Simulation summary

crystal & space group & method & mean atomic volume [Å3/atom] & experiment \\
\hline
AuV2Ge & P4/mmm & r²SCAN & 15 & - \\
CuV & Pbcm & GGA-PBEsol & 12 & - \\
BiMgSrNaSe & P4/nmm & vdW-DF3-opt2 & 29 & - \\
CrB-type AlHf & - & r²SCAN & 19 & - \\
MgCoS2 & Pmn21 & r2SCAN+rVV10 & 18 & - \\
KH2PO4 & Fdd2 & r²SCAN & 12 & volume = 11.85 Å³/atom (diffraction) \\
InSr2SbO6 & P2_1/c & r²SCAN & 13 & - \\
FeMnSe2 & I-42d & r²SCAN & 24 & - \\
TmPtScO5 & P-1 & r²SCAN & 12 & - \\
Cu3Ni2W2S11 & P3 & r2SCAN+rVV10 & 18 & - \\
Au2RuTe3 & Cm & r2SCAN+rVV10 & 23 & - \\
Hf3C2N & P-3m1 & r²SCAN & 12 & - \\